crystal  symmetry  theory  volume [Å³/atom]  experimental value
rock-salt GaAs  Fm3̄m  r²SCAN  19.0  GaAs (F-43m): volume 22.59 Å³/atom (diffraction)